The (010) surface of Sr2FeNbO6 (P21/c) (8.3 Å film) was studied in r²SCAN+rVV10 (remark: not the ground state), where its total magnetic moment per atom equals 0.50 μ_B/atom.

Within GGA-PBEsol, silicon substituting for gallium in monoclinic La₃Co₇Ga₂ (C2/m) (1 in 6) is found to have a cell length a of 9.019 angstrom, a b lattice parameter of 5.207 angstrom, a lattice constant c of 8.233 angstrom, an average of the 6 shortest interatomic distances from the doping site of 2.337 angstrom and a ΔV/V (per-atom volumes) of -0.283 %.

Within GGA-PBEsol, the (11-20) trigonal TaCo₂NiSi₅ surface (P3m1) (5.7 Å film) is found to have a density of states within about 0.2 eV of the Fermi energy of 0.558 states/eV per atom.

triclinic MgGaAlSe₂STe (P1) was studied in rev-vdW-DF2, where its calculated energy gap equals 1.89 eV.

Within GGA-PBEsol, the (101) tetragonal KRh₂As₂ surface (I4/mmm) (11.4 Å film) is found to have a surface energy per unit area of 1.01 J m-2.

A (110) surface slab of Mg₃PdZn (about 9 Å thick (on the ordered crystal's own axes), with Al for the outermost Mg) was studied in GGA-PBEsol, where its mean nearest-neighbour distance equals 2.619 angstrom, its separation of the outermost nuclei along the surface normal equals 7.215 angstrom and its shortest interatomic distance between a substituted site and the remainder of the film equals 2.446 angstrom.

A neutral missing tantalum atom in tetragonal Ti₅TaIn₄ (P4/mmm) (40-atom cell) was studied in GGA-PBEsol, where its density of states within about 0.4 eV of the Fermi energy equals 0.969 states/eV per atom.

the (001) monoclinic Pt₂GaSi surface (P2₁/m) (12.5 Å film) was studied in WC, where its density of states within about 0.2 eV of the Fermi energy equals 0.319 states/eV per atom.

the (110) orthorhombic Cs₂Pt₃Te₄ surface (Fmmm) (6.0 Å film) was studied in SOGGA (remark: doubtful: it includes the strain energy of another functional's geometry), where its surface energy per unit area equals 0.64 J m-2.

Within GGA-PBEsol, a neutral ruthenium-on-tin antisite in tetragonal ordered RuGe₀.₅Sn₀.₅ (P4/mmm) (32-atom cell) is found to have a density of states within about 0.4 eV of the Fermi energy of 0.504 states/eV per atom.

Chromium substituting for copper in monoclinic RaCuB₂O₅ (C2) (1 in 6) was studied in PBE0 (remark: doubtful), where its calculated largest Eg near the Fermi energy equals 3.273 eV.

Within GGA-PBEsol, the (001) tetragonal Ir₈Al surface (I4/mmm) (7.7 Å film) is found to have a surface energy per unit area of 3.06 J m-2.

Within PET-OMat-S (machine-learned potential), the (0001) surface of TaCo3 (P63/mmc) (8.2 Å film) is found to have a surface energy per unit area of 2.36 J m-2.

Within GGA-PBEsol, Hf5MnRh4 (P4/mmm) is found to have a formation energy of -0.72 eV atom⁻¹.

Within r2SCAN meta-GGA, La2Co3Ir (R-3m) is found to have a formation energy of -0.08 eV atom⁻¹.

A neutral phosphorus-on-arsenic antisite in a sheet of AsP₅ (30-atom cell) was studied in BEEF-vdW (remark: doubtful), where its EA equals 4.39 eV.

Within GGA-PBEsol, a neutral Ga vacancy (site 1 of 2) in In3Ga2Al2As7 (P1) (28-atom cell, from the pure elements) is found to have an E_form of 3.30 eV.

The (11-20) surface of Hg3ZnSe2Te2 (R3m) (4.4 Å film) was studied in HISS, where its VBM depth below vacuum equals 6.01 eV.

Within MS-PBEl, a neutral cobalt-on-magnesium antisite in rhombohedral MgCo₂BiO₆ (R3) (40-atom cell) is found to have a density of states within about 0.4 eV of the Fermi energy of 0.262 states/eV per atom, an electron spin polarization in an energy window around EF of 11.65 %, a cell spin magnetic moment of 6.504 μB and a maximum local spin moment of 2.656 μB.

Within HSE06 hybrid DFT, the (001) tetragonal BiNbO₄ surface (I4₁/a) (8.4 Å film) is found to have a calculated direct band gap of 4.326 eV. As measured, BiNbO4 (P-1) has an optical gap of 3.36 eV (at an unstated temperature, by diffuse reflectance, on a polycrystal).

Within r2SCAN meta-GGA, tetragonal Ba₂SrAg₂ (P4/mbm) is found to have a density of states within about 0.4 eV of the Fermi energy of 0.760 states/eV per atom.

Within r²SCAN-L, a neutral scandium-on-aluminum antisite in tetragonal Sc₉HfAl₂ (P4/mmm) (24-atom cell, from the pure elements) (remark: doubtful: it includes the strain energy of another functional's geometry) is found to have an E_form of 1.52 eV.

Within vdW-DF3-opt2, Sn substituting for Ge (10-fold site) in LaGe5 (Immm) (1 in 20) is found to have a density of states within about 0.4 eV of the Fermi energy of 0.424 states/eV per atom.

A neutral hydrogen interstitial in rhombohedral La₂Rh₃Al (R-3m) (24-atom cell) was studied in LDA (VWN), where its density of states within about 0.4 eV of the Fermi energy equals 0.450 states/eV per atom.